Simulation summary

When KGeTaO5 [Pnna] is calculated with HSE06, the theoretical energy band gap is 5.6 eV.

We ran r2SCAN on Ta4Si2C3 [P-3m1] and found that its theoretical energy band gap is 0.0 eV.

When Cs2Mg5(BF4)12 [P-1] is calculated with r2SCAN, the theoretical energy band gap is 8.6 eV.

In experiments on MgSiP2 (chalcopyrite, I-42d), the band gap is 2.34 eV (UV-vis-NIR transmittance). We ran HSE06 on MgSiP2 [Pna21] and found that its theoretical energy band gap is 2.5 eV.

We ran r2SCAN on Mo6RhGa [Pm-3] and found that its theoretical energy band gap is 0.0 eV.

When LaTaO4 [P2/c] is calculated with an optimally tuned hybrid with spin-orbit coupling, the theoretical energy band gap is 6.2 eV.

When Bi3RhNb11WO36 [P1] is calculated with HSE06, the theoretical energy band gap is 3.3 eV.

We ran r2SCAN on KLaTh2Te4 [R-3m] and found that its theoretical energy band gap is 0.0 eV.

We ran HSE06 on LaO(NO3) [P-62m] and found that its theoretical energy band gap is 3.4 eV.

We ran r2SCAN on NiIr2Zn2Ge2 [P4/mmm] and found that its theoretical energy band gap is 0.0 eV.

When TiIrSi [F-43m] is calculated with r2SCAN, the theoretical energy band gap is 0.0 eV.

When Bi2Cd3OF10 [Pm] is calculated with DD-r2SCANH with spin-orbit coupling, the theoretical energy band gap is 4.8 eV.

We ran HSEsol on Ca4Mg3Zn8Os(CO3)16 [R-3] and found that its theoretical energy band gap is 2.9 eV.

We ran r2SCAN+rVV10 on Zn5S3F4 [C2221] and found that its theoretical energy band gap is 2.6 eV.

We ran r2SCAN+rVV10 on Cu2Cd3Zn4GeS10 [Pmm2] and found that its theoretical energy band gap is 0.2 eV.

We ran HSE06 on CsLaTh2O6 [C2/m] and found that its theoretical energy band gap is 4.2 eV.

When SrLa2Y9Zn2S10 [P4/nmm] is calculated with r2SCAN, the theoretical energy band gap is 0.0 eV.

We ran r2SCAN on CaCdBe(SO4)F4 [Amm2] and found that its theoretical energy band gap is 4.6 eV.

When Li2Ba3H4OCl2 [I4/mmm] is calculated with HSE06, the theoretical energy band gap is 3.7 eV.

When Ag3Nb4S8 [P6_3mc] is calculated with r2SCAN, the theoretical energy band gap is 0.0 eV.

Experimentally, P3N5 (amorphous) has an optical gap of 5.1 eV (film, approximate value). When gamma-P3N5 [Imm2] is calculated with DD-r2SCANH, the theoretical energy band gap is 4.9 eV.

We ran DD-r2SCANH with spin-orbit coupling on RbHgF3 [Pnma] and found that its theoretical energy band gap is 4.7 eV.

We ran r2SCAN on Hf7WO16 [P1] and found that its theoretical energy band gap is 1.9 eV.

When LiMg2AlV4O8 [I4/mmm] is calculated with r2SCAN+U, the theoretical energy band gap is 2.0 eV.